Simulation summary

crystal & symmetry & case & functional & remark & result & observed \\
\hline
CaNiSi$_{2}$ & Cmmm, orthorhombic & - & PET-OMat-S (machine-learned potential) & - & Hill-averaged shear modulus G$_{H}$ 59.02 GPa; Young's modulus (Voigt–Reuss–Hill average) 145.8 GPa; energy difference ΔE with respect to the Cmcm phase 41.33 meV/atom; Poisson's ratio ν$_{H}$ in the Hill approximation 0.235; polycrystalline longitudinal elastic wave velocity v$_{l}$ 6.696 km s⁻¹; shear sound speed (polycrystalline) 3.939 km s⁻¹ & - \\
In$_{3}$Ga$_{2}$As$_{5}$ & C2, monoclinic & - & r2SCAN+D4 & doubtful: it includes the strain energy of another functional's geometry & heat of formation -0.4 eV/atom & - \\
Mo$_{2}$ZrSnS$_{8}$ & P2/m, monoclinic & - & r2SCAN+rVV10 & - & average DOS within approximately ±0.4 eV of the Fermi level 0.418 states/eV per atom & - \\
K$_{2}$Ga$_{2}$As$_{3}$ & P2$_{1}$/c, monoclinic & - & HSE06 & - & calculated E$_{gap}$ 1.8 eV & - \\
C$_{6}$H$_{7}$FO$_{3}$ & P1, triclinic & pressure: 4 GPa & rVV10 & - & V/N 7 Å^3/atom & C6H7FO3 (P1) at ambient pressure: volume = 8.39 Å³/atom (150 K, diffraction) \\
rhombohedral sulphur & R$\bar{3}$, rhombohedral & (0001) in-plane biaxial strain of +0.75% & rev-vdW-DF2 & - & V/N 23 Å^3/atom & unstrained S (R-3): volume = 23.56 Å³/atom (183 K, diffraction) \\
C$_{3}$H$_{6}$N$_{8}$O & P2$_{1}$/c, monoclinic & pressure: 2 GPa & PET-OMat-S+D3(BJ) (machine-learned potential) & - & V/N 9 Å^3/atom & C3H6N8O (P21/c) at ambient pressure: volume = 9.62 Å³/atom (116 K, diffraction) \\
monoclinic ordered Pb$_2$CdTe$_{0.5}$S$_{0.5}$Se$_2$ & C2 & - & r²SCAN & - & calculated E$_{gap}$ 0.6 eV & - \\
LiGaC & P6$_{3}$/mmc, hexagonal & - & PBEsol & - & B$_{0}$ 79 GPa & - \\
LaZn3Al & I4mm & - & r²SCAN & - & average DOS within approximately ±0.2 eV of the Fermi level 0.397 states/eV per atom & - \\
Cd5Mg2S6Se & R3m & - & r²SCAN & - & harmonic mean of the directional hole effective masses 0.526 m₀ & - \\
Ba2CoPtN & P4/mmm & at 4 GPa & r²SCAN & - & average DOS within approximately ±0.4 eV of the Fermi level 0.318 states/eV per atom; maximum local spin moment 1.386 μB & - \\
La$_{2}$CuAu$_{3}$Sn$_{4}$ & P$\bar{4}$m2, tetragonal & (110) in-plane biaxial strain of +1.6%, no out-of-plane cell relaxation & MACE-MPA-0 (machine-learned potential) & - & E$_{strained}$ − E$_{unstrained}$ 6.248 meV/atom; mean in-plane stress σ$_{∥}$ (positive = tensile) 2.450 GPa & - \\
PdSiTe & Pca2$_{1}$, orthorhombic & (100) in-plane biaxial strain of +3% & r²SCAN & - & V/N 21 Å^3/atom & - \\
SrAuIn2Ge & I4mm & - & PET-OMAD-S (machine-learned potential) & - & c$_{44}$ 25.28 GPa; Poisson's ratio ν$_{H}$ in the Hill approximation 0.323; polycrystalline longitudinal elastic wave velocity v$_{l}$ 3.325 km s⁻¹; shear sound speed (polycrystalline) 1.700 km s⁻¹; Θ$_{D}$ (elastic) 196.6 K & - \\
TiNi$_{2}$Zn & P4/mmm, tetragonal & - & LDA & - & average DOS within approximately ±0.2 eV of the Fermi level 0.818 states/eV per atom; average Fermi velocity 3.068 10⁵ m/s; Hill-averaged shear modulus G$_{H}$ 55.17 GPa; Young's modulus (Voigt–Reuss–Hill average) 151.7 GPa; c$_{11}$ 227.7 GPa; c$_{12}$ 198.2 GPa & - \\
Hg$_{3}$BeS$_{2}$Se$_{2}$ & Cmm2, orthorhombic & - & PBEsol & - & V/N 24 Å^3/atom & - \\
Cr$_{4}$ZrSe$_{8}$ & P$\bar{3}$m1, trigonal & (0001) in-plane biaxial strain of +2.25% & PBEsol & - & V/N 20 Å^3/atom & - \\
CuH2OCl & Pmma & - & HSE06 & doubtful: it relaxed to a cell whose proportions differ from the given one's by over 8% & V/N 12 Å^3/atom & - \\
C$_{7}$H$_{5}$AtO$_{2}$ & P2$_{1}$, monoclinic & - & PET-MAD-S 1.6+D3(BJ) (machine-learned potential) & - & lowest zone-center optical phonon frequency (negative if imaginary) 24.05 1/cm & - \\
Nb$_{5}$WCo$_{4}$ & P4/mmm, tetragonal & - & PET-OMat-S (machine-learned potential) & doubtful: it relaxed to a cell whose proportions differ from the given one's by over 8% & V/N 15 Å^3/atom & - \\
Mn4AgC2As & P-6m2 & - & r2SCAN+rVV10 & - & net spin moment 1.2 μ_B/atom & - \\
Hg4Cd3Se2Te5 & R3m & - & Stillinger-Weber (force field) & - & Hill-averaged shear modulus G$_{H}$ 18.15 GPa; Young's modulus (Voigt–Reuss–Hill average) 48.01 GPa; c$_{11}$ 71.68 GPa; c$_{12}$ 33.05 GPa; c$_{13}$ 30.49 GPa; c$_{33}$ 74.14 GPa & - \\
Ta$_{7}$Mo & R$\bar{3}$m, rhombohedral & uniaxially strained by +3.6% along [1$\bar{1}$00] & r²SCAN & - & calculated E$_{gap}$ 0.0 eV & - \\